C8H18F6O6P2S2 (R-3m): calculated and measured properties

Volume
- measured: 10.43 Å³/atom (213 K, diffraction)
- calculated, r²SCAN+rVV10: 9.86 Å³/atom